Computed values

Ni₂AlIn₅ (space group P2/m) by DFT-PBE -> near-Fermi-level density of states (DOS, window half-width ≈ 0.4 eV) 0.450 states/eV per atom
PtSeTe (space group P3m1), nanosheet, 3 ML by r²SCAN+D3(BJ)-ATM (remark: doubtful) -> work function Φ 4.18 eV
LiMg₆GaO₈ (space group P4/mmm), neutral Ga_Mg defect (site 3 of 3), 32-atom cell, μi = μi(pure element) by SevenNet-l3i5+D3(BJ) (machine-learned potential) -> formation enthalpy 3.79 eV
SnSiO4 (space group Pnc2) by MACE-MPA-0 (machine-learned potential) -> Voigt–Reuss–Hill shear modulus 56.74 GPa, E_VRH 149.6 GPa, maximum phonon frequency at Γ (simulation cell) 788.3 cm⁻¹, Poisson's ratio (Hill) 0.318, longitudinal wave velocity of the polycrystalline aggregate 6.090 km s⁻¹, S-wave velocity of the polycrystalline material 3.145 km s⁻¹
NiCuAl (space group Imm2), (100) surface, 5.5 Å film by DFT-PBE -> near-Fermi-level density of states (DOS, window half-width ≈ 0.2 eV) 0.550 states/eV per atom
Mg₂SnZn₉O₁₂ (space group P31m) by DFT (LDA) -> conduction-band effective mass 0.27 m_0
MnSe (space group Fm-3m), (001) surface, 7.9 Å film by DFT-PBEsol (remark: not the ground state) -> mean NN distance 2.601 Å, film thickness (nucleus to nucleus) 5.612 Å, minimum interatomic distance 2.577 Å
GeSb₂SeTe₃, neutral Vac_Se defect in a sheet, 28-atom simulation cell by DFT-PBEsol (remark: doubtful) -> electron affinity 4.09 eV
TiSi (space group Cmmm), (010) surface, 10.3 Å film by DFT-PBEsol -> mean NN distance 2.617 Å, film thickness (nucleus to nucleus) 8.345 Å, minimum interatomic distance 2.616 Å
HgZn₇Se₈ (space group Pm) by DFT-PBE -> harmonic average of the effective mass of holes over crystal directions 0.231 m_0
normal spinel Al₂MgO₄ by DFT (LDA) -> enthalpy of formation -3.39 eV/atom; vs experiment: formation enthalpy = -2299 kJ/mol (298 K, NIST-JANAF thermochemical tables)
hafnium titanate (HfTiO₄), (100) surface slab, around 12 Å in thickness, indices relative to the ordered structure's axes, outermost O exchanged for Se by DFT (r2SCAN) -> electron affinity 4.71 eV
Fe₃Co₂ (space group Fmmm) by DFT-PBEsol -> spin polarisation of the electronic states near the Fermi level -36.10 %, maximum atom-resolved spin moment 2.395 Bohr magnetons
ZrAg (space group R-3m) by DFT (r2SCAN) -> near-Fermi-level density of states (DOS, window half-width ≈ 0.4 eV) 0.916 states/eV per atom
NbBi (space group I41md), (110) surface, 6.8 Å film by AM05 (remark: doubtful: it includes the strain energy of another functional's geometry) -> surface energy per unit area 0.65 J/m²
Pt2GeSi (space group P21/m), (010) surface, 5.5 Å film by DFT-PBEsol -> mean NN distance 2.405 Å, film thickness (nucleus to nucleus) 3.836 Å, minimum interatomic distance 2.355 Å